According to HSE06@PBE, CdHg2Zn3Te6 in Cm has a computed minimum vertical band gap of 1.121 eV. According to EAM (force field), C14 Laves phase TaFe2 has an average volume per atom of 13 A^3/atom. According to DFT-PBEsol, Sc3Ga5BAl3N12 in P31m, No. 157 (-3% biaxial strain in (10-10), no Poisson relaxation) (remark: without LO-TO splitting) has an ω_max(Γ) of 860 cm⁻¹. According to PET-OMat-S (machine-learned potential), intermetallic ZrTa in Pm-3m, No. 221 has an enthalpy of formation of 0.2 eV per atom. According to DFT-PBE, a freestanding sheet of YInSe2Cl2 has a harmonic mean of the directional hole effective masses of 0.948 m₀. According to GW (G0W0@PBE), Ba2TiSnO6 in Fm-3m (at 6 GPa) has a computed electronic band gap of 4.9 eV. According to MACE-MPA-0 (machine-learned potential), ScTiSO6 in P312 (remark: without LO-TO splitting) has an ω_max(Γ) of 669 cm⁻¹. According to PBE+D3(BJ), Mo4S3Se3Te2 in P3m1, No. 156 (+2.4% biaxial strain in (0001), no Poisson relaxation) has a strain energy of 14.82 meV atom⁻¹ and an average in-plane normal stress (+ tensile, − compressive) of 5.005 GPa. At the PBE+rVV10L level, 4H-SiC in P6_3mc, No. 186 (ε_biax = +0.8% in the (11-20) plane) shows an average electron effective mass of 0.35 m₀. Experimentally, unstrained SiC (4H, P63mc) has an electron mass of 0.4 m_e (per valley with 3 valleys, used for Richardson constant on (0001)). At the PBE+D3 level, the indium gallium oxide InGaO3 in Cm, No. 8 (ε_[010] = +1.5%, uniaxial) shows an average electron effective mass of 0.16 m₀. According to DFT-PBE, Mn3Cu3AsP2 in P-62m, No. 189 (remark: not the ground state) has an enthalpy of formation of -0.1 eV per atom. According to PBE+U, CdMnTe2 in Cm (+1.5% uniaxial strain along [100]) has a largest atomic spin magnetic moment of 4.520 μ_B. According to DFT-PBEsol, HfPd3 in R-3m has an average volume per atom of 15 A^3/atom. In experiments on HfPd3 (P63/mmc), the volume is 15.57 Å³/atom (diffraction). According to HSE06@PBE, In3GaP3As in Pmm2, No. 25 (ε_biax = +2.4% in the (001) plane) has a computed minimum vertical band gap of 1.029 eV. According to DFT-PBE, the iron nickel phosphide FeNiP in Pm, No. 6 (ε_biax = +2% in the (010) plane) (remark: doubtful) has a strain energy of 7.846 meV atom⁻¹. According to DFT-PBE, the barium strontium titanium oxide BaSrTi2O6 in P4/mmm, No. 123 (ε_[100] = +2.4%, uniaxial) has a harmonic mean of the directional hole effective masses of 1.204 m₀. At the DFT-PBE level, intermetallic RuNiCu2 in Cm, No. 8 (+2% biaxial strain in (100), no Poisson relaxation) shows an average nearest-neighbor distance of 2.544 Å, a shortest Ni–neighbor distance in the first coordination shell of 2.549 Å and a first-shell Ni bond distance (max.) of 2.679 Å. According to PET-OMat-S (machine-learned potential), intermetallic V7Fe6 in R-3m, No. 166 has an average volume per atom of 12 A^3/atom. At the DFT-PBE level, ScInSi2O7 in C2 (remark: doubtful: it includes the strain energy of another functional's geometry) shows an enthalpy of formation of -2.7 eV per atom. According to DFT-PBE, Ge3Si in R3m, No. 160 (-3% biaxial strain in (10-10), no Poisson relaxation) has a strain energy of 23.67 meV atom⁻¹ and an average in-plane normal stress (+ tensile, − compressive) of -5.912 GPa. According to rVV10, WNb3Se4Te4 in P3m1, No. 156 has a computed electronic band gap of 0.0 eV. According to GFN1-xTB (tight binding), wurtzite SiGe in P6_3mc, No. 186 has a G_Hill of 37.59 GPa, an isotropic Young's modulus in the Voigt–Reuss–Hill (VRH) scheme of 96.76 GPa and an energy per atom referenced to the P3m1 structure of 8.97 meV atom⁻¹. At the TPSS level, In6AlN2As5 in Cm, No. 8 (remark: doubtful: it includes the strain energy of another functional's geometry) shows an enthalpy of formation of -0.1 eV per atom. At the DFT-PBE level, the aluminum indium gallium nitride AlIn2GaN4 in Cm, No. 8 shows an average volume per atom of 13 A^3/atom. At the PET-OMat-S (machine-learned potential) level, Ru2CoCu in Pmm2 shows a bulk elastic modulus of 202 GPa. According to DFT-r2SCAN, intermetallic MnPd in R-3m, No. 166 (remark: not the ground state) has a magnetic moment per atom of 2.2 μB/atom. At the DFT-PBEsol level, the indium silver oxide In3Ag5O4 in C2/m, No. 12 shows an enthalpy of formation of -0.3 eV per atom. According to DFT (LDA), defect chalcopyrite CdGa2Se4 (ε_biax = -1% in the (001) plane) has an average electron effective mass of 0.13 m₀. In the lab, unstrained CdGa2Se4 (I-4) shows an electron mass of 0.14 m_e (single crystal, 13 K, analysis of measured exciton spectra). According to DFT-PBEsol, the tantalum niobium carbide TaNbC2 in P4/mmm, No. 123 (remark: without LO-TO splitting) has an ω_max(Γ) of 617 cm⁻¹. According to CHGNet 0.3.0 (machine-learned potential), the barium scandium hafnium oxide BaSc2HfO6 in P4/mmm, No. 123 has an average volume per atom of 13 A^3/atom. At the DFT-PBE level, HfGeO4 in P-42_1m, No. 113 shows a lowest ω_opt(Γ) (< 0 if imaginary) of 94.86 cm⁻¹, a ⟨ε_∞⟩ of 4.731, a polarization-averaged long-wavelength refractive index of 2.175 and a double refraction (n_e − n_o) of 0.123. According to PET-OMat-S (machine-learned potential), HfTaZrN3 in P3m1 has an enthalpy of formation of -1.5 eV per atom.